With r2SCAN meta-GGA, we obtain for LiPt2Al (P21) a bulk modulus of 143 GPa.

With r2SCAN meta-GGA, we obtain for Cr₃BO₆ (No. 62) a bulk modulus of 220 GPa.

Calculations on AlMoO₄F (No. 15) with G0W0 with the Bethe-Salpeter equation (from r2SCAN) yield an energy of the lowest-lying direct excitonic state at the G₀W₀+BSE level of 4.55 eV and a theoretical exciton binding energy E_b accounted for in the optical band gap of 2.45 eV.

With PET-MAD, harmonic, on a structure that the potential relaxed and DFT didn't, we obtain for GeSi₂O₂ (No. 5) a minimum optical mode frequency at Γ from a machine-learning force field (MLFF, imaginary modes negative) of -60 cm-1, a highest Γ-point phonon frequency without LO-TO splitting (machine-learning potential) of 1201 cm-1, a minimum phonon frequency over cell-doubling q-points with a machine-learned interatomic potential (negative values denote imaginary frequencies) of -60 cm-1, a MLIP minimum phonon frequency ω_min (negative if imaginary, otherwise 0) of -60 cm-1 and a phonon ω_max (MLIP) of 1201 cm-1.

Calculations on RuRe₂O₆ (No. 14) with r2SCAN meta-GGA yield a crystallographic density D_x of 9.83 g/cm³, an energy relative to competing phases of 90 meV atom⁻¹, an E_coh per atom of 5.75 eV/atom and a D(E_F) of 0.40 per eV per atom.

Calculations on Mg₇Mn₄AlH₂₄ (No. 111) with r2SCAN meta-GGA yield a max. atomic moment of 0.63 μ_B, a magnetization of 0.00 T and a FM stabilisation energy against the most favourable competing order of -3 meV per magnetic atom.

With r2SCAN meta-GGA, we obtain for MnCoAl (No. 63) a max. atomic moment of 3.23 μ_B, a magnetization of 0.00 T, an absolute value of the spin polarization at E_F of 0.00 % and a FM stabilisation energy against the most favourable competing order of -128 meV per magnetic atom.

With r2SCAN+rVV10, we obtain for LaAg3Sb2 (P-3m1) a mean atomic volume of 23 A^3/atom.

Calculations on Sr2ZnCoO4 (P21/c) with r2SCAN+U yield a magnetic moment of 0.0 μB per atom.

With r2SCAN meta-GGA, we obtain for SrLa₄Ni₂N₅ (No. 139) (remark: the magnetic order is undecided) a magnetic moment of 0.1 μB per atom.

Calculations on GeVO₄ (No. 65) with r2SCAN+U yield a magnetic moment of 0.0 μB per atom.

With r2SCAN meta-GGA, we obtain for CaIn₂ (No. 227) a bulk modulus of 46 GPa.

With r2SCAN meta-GGA, we obtain for Ca2Pt2O5 (P21/c) a mean atomic volume of 12 A^3/atom.

Calculations on SrB2O3F2 (P321) with G0W0 from r2SCAN, before the exciton yield a one-shot GW bandgap before subtracting the exciton binding energy of 10.65 eV.

With r2SCAN meta-GGA, we obtain for Sc₂Sn (No. 194) a max. atomic moment of 0.73 μ_B, a magnetization of 0.31 T, an absolute value of the spin polarization at E_F of 26 % and a FM stabilisation energy against the most favourable competing order of 35 meV per magnetic atom.

Calculations on the (211) surface of Rh₂CoGa (No. 225) with r2SCAN meta-GGA yield a γ_surf of 2.1 J m-2.

With r2SCAN meta-GGA, we obtain for Cr₂ZrO₄ (No. 88) a G-modulus of 84 GPa and a modulus of elasticity of 223 GPa.

Calculations on CuNbO₃ (No. 12) with r2SCAN+rVV10 yield a G-modulus of 26 GPa and a modulus of elasticity of 68 GPa.

Calculations on MgBe₂(CN₂)₃ (No. 165) with r2SCAN meta-GGA yield a crystallographic density D_x of 1.97 g/cm³, an energy relative to competing phases of 135 meV atom⁻¹ and an E_coh per atom of 5.58 eV/atom.

With r2SCAN+rVV10, we obtain for NbPSe (No. 166) (remark: the magnetic order is undecided) a magnetic moment of 0.3 μB per atom.

With r2SCAN+rVV10, we obtain for AlC (No. 194) an E_f of -0.1 eV/atom.

With r2SCAN meta-GGA, we obtain for Co6RhPt (Pmma) a G-modulus of 83 GPa and a modulus of elasticity of 222 GPa.

Calculations on Mg₂V₅O₈ (No. 131) with r2SCAN+U yield a maximum spin polarization of the current over all directions of 19 %, a largest altermagnetic splitting between spin-up and spin-down bands of 0.29 eV, an average AM spin splitting of 0.074 eV and an altermagnetic (AM) stabilisation energy ΔE = min(E_non-AM) − min(E_AM) of 6.7 meV per magnetic atom.

With r2SCAN+U, we obtain for ordered spinel Li₂NiMn₃O₈ a relative volume increase over the lattice with all lithium extracted of 6.2 %, an average open-circuit voltage (OCV) for full lithium removal of 4.85 V, an average binding energy of lithium to the host lattice of 4.85 eV, a ΔE vs. competing phases (all Li extracted) of 120 meV atom⁻¹ and a strain ε_max on complete Li removal of 2.0 %.

With r2SCAN+DMFT at 600 K with a fixed double counting, paramagnetic, we obtain for KSr₅Ti₄V₂N₁₂ (No. 99) (double counting: fixed, bands: r2scan, kelvin: 600) a DMFT long-time local moment along one axis in the paramagnetic state, maximum over sites of 0.46 μ_B and a maximum instantaneous local moment along a single axis (DMFT) of 1.65 μ_B.

Calculations on CaAg2HfO4 (Pbcn) with r2SCAN meta-GGA yield a magnetic moment of 0.0 μB per atom.

With r2SCAN meta-GGA, we obtain for Lu₂Fe₄GeSiC₂ (No. 8) an E_f of -0.1 eV/atom.

Calculations on Na₇CuOs₄Ta₄O₂₄ (No. 146) with r2SCAN+U yield a max. atomic moment of 1.22 μ_B, a magnetization of 0.00 T and a FM stabilisation energy against the most favourable competing order of -135 meV per magnetic atom.

With r2SCAN meta-GGA, we obtain for CrIrSi₂ (No. 11) a mean atomic volume of 14 A^3/atom.

With r2SCAN meta-GGA, we obtain for the (101̄) surface of TiTaOs₈ (No. 6) a γ_surf of 3.2 J m-2.

Calculations on K3SiTe3 (C2/m) with r2SCAN meta-GGA yield a mean atomic volume of 38 A^3/atom. As measured, it has a volume of 37.13 Å³/atom (diffraction).

With r2SCAN meta-GGA, we obtain for Ga₃Al₁₀O₁₇ (No. 63) a mean atomic volume of 10 A^3/atom.